DFT results

bare a-InGaZnO$_{4}$ surface, surface Zn atom (bonded to 3 O, and to C of the adsorbate; 1.0 Å below the adsorbate-free surface's top heavy atom) beside intact adsorbed AlEt3, surface concentration Γ = 0.86 nm⁻² by r2SCAN+rVV10 (remark: one small patch, and a learned potential made the glass; at best metastable, as a reacted form is lower) → minimum Zn–O bond length 1.86 angstrom, longest Zn–O bond length 2.11 angstrom, d(Zn–C_ads) 2.09 angstrom
diamond-cubic Ge (space group Fd$\bar{3}$m), Se$_{\mathrm{Ge}}$, charge state +1, 1 unpaired electron, free-carrier scattering neglected by r2SCAN + T-matrix and Boltzmann transport (remark: this method missed its lab check on dopants that give free carriers; leaves out scattering by the defect's spin or reorientation; sensitive to a small gap between the defect's levels) → defect density threshold for 10% suppression of κ$_{ph}$ at T = 300 K 1.1e+19 cm^-3, defect density threshold for 50% suppression of κ$_{ph}$ at T = 300 K 1.8e+20 cm^-3
one Cu atom on free-standing monolayer 1H-MoS2 with one Mo vacancy, where it lands, in a periodic sheet of 80 atoms by r2SCAN+rVV10 → HOMO energy relative to the vacuum level on the atom's side -5.68 eV, LUMO energy relative to the vacuum level on the atom's side -5.30 eV
RuAl (space group Pm$\bar{3}$m), chlorine atom occupying an aluminum lattice site by RPBE + defect scattering theory (remark: not checked against measurements) → residual resistivity increase per at.% of defects, dilute limit 3.13 μΩ cm per at.%
Hf2Zn (space group I4/mmm) by r2SCAN + Boltzmann transport with electron-phonon scattering (remark: this method missed its lab check) → phonon-limited electrical resistivity along a at 295 K 26.9 micro-ohm cm, ρ$_{c}$(295 K), phonon-limited 49.5 micro-ohm cm, phonon-limited electrical resistivity at 295 K from the direction-averaged conductivity 31.7 micro-ohm cm, electron mean free path at 295 K, ρλ/ρ$_{ph}$ 4.04 nm
CN bound to hydroxylated α-Al$_{2}$O$_{3}$(0001), areal density of bridging OH 15.3/nm², coverage 0.73 × 10¹⁴ cm⁻², molecular state by r2SCAN+rVV10 → shortest bond from adsorbate C to surface O 1.92 angstrom, O-H(surf)···N hydrogen bond length (shortest, H···N) 2.10 angstrom, maximum adsorption-induced C–N bond length change 0.010 angstrom
monoclinic Hf$_{0.5}$Zr$_{0.5}$O$_{2}$, space group P21/c, with Al on 9.38% and P on 9.38% of cation sites, unstressed, disorder represented by a single Hf$_{13}$Zr$_{13}$Al$_{3}$P$_{3}$O$_{64}$ quasirandom cell by DFT-HSE06 (remark: not checked against measurements) → pseudocubic lattice parameter, shortest axis 5.057 angstrom, intermediate pseudocubic lattice parameter 5.177 angstrom, longest pseudocubic lattice parameter 5.340 angstrom
atomic nitrogen overlayer on the molybdenum (111) surface, 1.2 nm² surface supercell by rev-vdW-DF2 (remark: the surface itself rearranges) → eΦ at an adsorbate coverage of 8.3 per nm² 4.60 eV, Bader net charge per adsorbed species (mean) at 8.3/nm² -1.27 e, eΦ at an adsorbate coverage of 11.6 per nm² 4.76 eV, Bader net charge per adsorbed species (mean) at 11.6/nm² -1.25 e, eΦ at an adsorbate coverage of 14.1 per nm² 5.09 eV, Bader net charge per adsorbed species (mean) at 14.1/nm² -1.23 e
adsorbed NH on the Ni-terminated (100) surface of δ-Ni$_{2}$Si (axis setting b < a < c), 1.05 nm² surface supercell by rev-vdW-DF2 (remark: the surface itself rearranges; lies above a mixture of thinner and denser layers in rev-vdW-DF2) → eΦ at an adsorbate coverage of 9.6 per nm² 4.10 eV, Bader net charge per adsorbed species (mean) at 9.6/nm² -1.15 e
reaction Ru(dmpd)2(g) + 14 O2(g) → Ru(s) + 14 CO2(g) + 11 H2(g), dmpd: 2,4-dimethylpentadienyl by CCSD(T) with measured sublimation enthalpies → reaction enthalpy at 298 K -58.76 eV
CaAuAl (space group Pnma), axes b < a < c by DFT-r2SCAN → a 7.287 angstrom, lattice parameter b 4.512 angstrom, c lattice constant 7.754 angstrom; vs lab value: a = 7.282, b = 4.503, c = 7.789 Å (X-ray diffraction, on the paper's own axes)
a-HfO$_{2}$ with a surface OH coverage of 6.7 per nm², reaction [C5H13O2Si]* + Hf(NEtMe)4 → NEtMe* + [C5H13O2Si]Hf(NEtMe)3* (Hf(NEtMe)4 = tetrakis(ethylmethylamido)hafnium) at a full inhibitor layer of trimethoxy(propyl)silane (bound by Si(nPr)(OMe)3 + H* → SiC5H13O2* + CH4O; 2.5 per nm²), 1.19 nm² surface unit cell by optB88-vdW//r2SCAN+rVV10 (remark: not checked against measurements; from a constrained structure, not a true saddle; one patch of a glass that a learned potential made) → transition-state energy relative to the separated reactants 1.64 eV, activation energy E$_{a}$ referenced to the adsorbed state 2.69 eV
SiCl(CH$_{3}$)$_{3}$ + SiH$_{4}$ → CH$_{3}$Si(CH$_{3}$)$_{2}$SiH$_{3}$ + HCl (silylation, gas phase) by transition-state theory with Eckart tunneling on ωB97M-V//ωB97X-D3(BJ) (remark: not checked against measurements) → base-10 logarithm of the high-pressure-limit probability of reaction per collision at 100 °C -38.2, base-10 logarithm of the high-pressure-limit probability of reaction per collision at 200 °C -30.8, base-10 logarithm of the high-pressure-limit probability of reaction per collision at 300 °C -25.9, base-10 logarithm of the high-pressure-limit probability of reaction per collision at 400 °C -22.5
gas-phase dissociative electron attachment e⁻ + Si(NMe2)(OH) → Si(NMe2) + OH⁻ by ωB97M-V//ωB97X-D3(BJ) (remark: not checked against measurements) → thermodynamic threshold (T = 0 K) 3.50 eV
In on W's site in free-standing monolayer 2H-WS2 by r2SCAN+rVV10 (remark: not checked against measurements) → formation energy when neutral (from solid In and bcc W) 5.04 eV
the gas-phase ion-pair formation e⁻ + Si(CH2SiMe3)(OMe)3 → Si(CH2SiMe3)(OMe)2⁺ + OCH3⁻ + e⁻ by PBE0-D3(BJ)//ωB97X-D3(BJ) (remark: not checked against measurements) → thermodynamic threshold (T = 0 K) 9.15 eV